Mean speed of sound: theory against experiment

CuFeS2 (I-42d)
- calculated, DFT (r2SCAN): 2.84 km/s
- measured: 2.831 km/s (polycrystal, 97% dense, ultrasonic)

Ca3Fe2Si3O12 garnet
- calculated, r2SCAN+U: 5.32 km/s
- measured: 5.386 km/s (measured elastic constants)

chalcopyrite AgInSe2 (I-42d)
- calculated, r2SCAN+rVV10: 1.65 km/s
- measured: 1.707 km/s (polycrystal)

KCu4Se3 (P4/mmm)
- calculated, DFT (r2SCAN): 1.9 km/s
- measured: 1.828 km/s (polycrystal, ultrasonic measurement)
- measured: 1.755 km/s (polycrystal, ultrasonic measurement)